{"formula": "TaN", "sg": "P-62m", "case": "+0.8% uniaxial strain along [0001]", "xc": "DFT (PBEsol)", "atomic volume [Å³ per atom]": 11.3, "experiment": "unstrained TaN (P-62m): volume 11.34 Å³/atom (diffraction)"}
{"formula": "cubic Mo6GaAl", "sg": "Pm-3", "xc": "DFT (PBEsol)", "atomic volume [Å³ per atom]": 14.9}
{"formula": "hexagonal CaMg4Yb", "sg": "P-6m2", "xc": "PET-OMat-S (machine-learned potential)", "atomic volume [Å³ per atom]": 26.6}
{"formula": "TiAlAs", "sg": "Fdd2", "case": "+3.6% biaxial strain in the (001) plane", "xc": "DFT (PBEsol)", "mean density of states in a window of roughly ±0.2 eV centred on E_F [states/eV per atom]": 0.387}